* ScSmSi [I4/mmm], biaxially strained by -1.2% in the (100) plane: DFT (PBEsol) c-axis lattice parameter 15.49 Å, theoretical density 5.337 g/cm³, mean nearest-neighbor separation 2.920 Å, min. Sm–1NN distance 3.111 Å, distance from samarium to the furthest atom in its first coordination sphere 3.742 Å, strain along the (100) plane normal 1.034 %; vs experiment: unstrained ScSmSi (I4/mmm): a = 4.255, c = 15.56 Å (diffraction)
* zinc monosulfide [P3m1], biaxially strained by -2% in the (10-10) plane: r2SCAN meta-GGA c-axis lattice parameter 30.49 Å, theoretical density 4.239 g/cm³, mean nearest-neighbor separation 2.308 Å, min. S–1NN distance 2.303 Å, distance from sulfur to the furthest atom in its first coordination sphere 2.329 Å, strain along the (10-10) plane normal 1.641 %; vs experiment: unstrained ZnS (wurtzite, P63mc): density 4.1 g/cm³ (300 K)
* InAgPd2Sc4 [R-3m], biaxially strained by -1% in the (11-20) plane: r2SCAN meta-GGA c-axis lattice parameter 23.33 Å, theoretical density 6.603 g/cm³, mean nearest-neighbor separation 2.865 Å, min. Sc–1NN distance 2.827 Å, distance from scandium to the furthest atom in its first coordination sphere 3.380 Å, strain along the (11-20) plane normal 1.030 %
* Ga2Se2Te [I4_1md], biaxially strained by -0.5% in the (100) plane: HSE06 hybrid DFT c-axis lattice parameter 10.83 Å, theoretical density 4.840 g/cm³, mean nearest-neighbor separation 2.452 Å, min. Ga–1NN distance 2.424 Å, distance from gallium to the furthest atom in its first coordination sphere 2.568 Å, strain along the (100) plane normal 0.226 %; vs experiment: unstrained Ga2Se2Te (I41md): a = 7.261, c = 10.72 Å (diffraction)
* beryllium monoxide [P4_2/mnm], biaxially strained by +3% in the (100) plane: HSE06 hybrid DFT c-axis lattice parameter 2.760 Å, theoretical density 2.819 g/cm³, mean nearest-neighbor separation 1.644 Å, min. O–1NN distance 1.644 Å, distance from oxygen to the furthest atom in its first coordination sphere 1.701 Å, strain along the (100) plane normal -2.042 %; vs experiment: unstrained BeO (P42/mnm): a = 4.75, c = 2.47 Å (diffraction); unstrained BeO (beta, tetragonal, P42/mnm): density 2.69 g/cm³
* Zn2Pb2SeTe3 [P3m1]: r2SCAN+rVV10 (remark: doubtful: two programs disagree under rev-vdW-DF2) c-axis lattice parameter 18.63 Å
* Pt2PdSb2 [R-3m], uniaxial strain ε = -1% along [11-20]: r2SCAN meta-GGA c-axis lattice parameter 21.33 Å, theoretical density 12.35 g/cm³, mean nearest-neighbor separation 2.652 Å, min. Sb–1NN distance 2.618 Å, distance from antimony to the furthest atom in its first coordination sphere 2.816 Å, mean ε_trans 0.423 %
* AlSH [P1]: rev-vdW-DF2 (remark: doubtful) c-axis lattice parameter 10.43 Å
* PrAgAl3 [I4mm], +0.75% biaxial strain in the (100) plane: DFT (PBEsol) c-axis lattice parameter 11.14 Å, theoretical density 5.420 g/cm³, mean nearest-neighbor separation 2.663 Å, min. Pr–1NN distance 3.174 Å, distance from praseodymium to the furthest atom in its first coordination sphere 3.648 Å, strain along the (100) plane normal -0.638 %
* Al2NP [R3m], biaxially strained by +1.6% in the (10-10) plane: r2SCAN+D3(BJ) c-axis lattice parameter 17.58 Å, theoretical density 2.717 g/cm³, mean nearest-neighbor separation 2.026 Å, min. N–1NN distance 1.908 Å, distance from nitrogen to the furthest atom in its first coordination sphere 2.080 Å, strain along the (10-10) plane normal -1.041 %
* InAuNi2 [P4/mmm], biaxially strained by +0.75% in the (100) plane: r2SCAN meta-GGA c-axis lattice parameter 3.612 Å, theoretical density 12.28 g/cm³, mean nearest-neighbor separation 2.686 Å, min. In–1NN distance 2.686 Å, distance from indium to the furthest atom in its first coordination sphere 2.834 Å, strain along the (100) plane normal -0.808 %
* Al8PtCoMo2 [R3], biaxially strained by -4.5% in the (10-10) plane: r2SCAN meta-GGA c-axis lattice parameter 24.34 Å, theoretical density 6.577 g/cm³, mean nearest-neighbor separation 2.518 Å, min. Al–1NN distance 2.427 Å, distance from aluminum to the furthest atom in its first coordination sphere 3.078 Å, strain along the (10-10) plane normal 4.548 %
* TiSi4C5 [R3m], +1% uniaxial strain along [1-100]: r2SCAN meta-GGA c-axis lattice parameter 38.52 Å, theoretical density 3.341 g/cm³, mean nearest-neighbor separation 1.900 Å, min. Si–1NN distance 1.858 Å, distance from silicon to the furthest atom in its first coordination sphere 1.919 Å, mean ε_trans -0.173 %
* tetragonal diplatinum silicide, biaxially strained by +1.2% in the (100) plane: r2SCAN meta-GGA c-axis lattice parameter 6.036 Å, theoretical density 14.84 g/cm³, mean nearest-neighbor separation 2.466 Å, min. Si–1NN distance 2.466 Å, distance from silicon to the furthest atom in its first coordination sphere 2.496 Å, strain along the (100) plane normal -1.396 %; vs experiment: unstrained Pt2Si (ZrH2 type, I4/mmm): a = 3.93, c = 5.92 Å; unstrained Pt2Si (α, ZrH2 type, I4/mmm): density 15.196 g/cm³ (at 34 at.% Si, X-ray density)
* PtMn3 [P-4m2], uniaxial strain ε = +0.8% along [100]: DFT (PBEsol) c-axis lattice parameter 3.745 Å, theoretical density 11.84 g/cm³, mean nearest-neighbor separation 2.566 Å, min. Pt–1NN distance 2.567 Å, distance from platinum to the furthest atom in its first coordination sphere 2.683 Å, mean ε_trans -0.246 %
* C2H7N3O2 [P-1], at 4 GPa: r2SCAN+D3(BJ) (remark: doubtful: two programs disagree under rVV10) c-axis lattice parameter 8.179 Å; vs experiment: C2H7N3O2 (P-1): a = 4.345, b = 6.295, c = 8.543 Å (single crystal, 293 K, single-crystal X-ray diffraction, on the paper's own axes)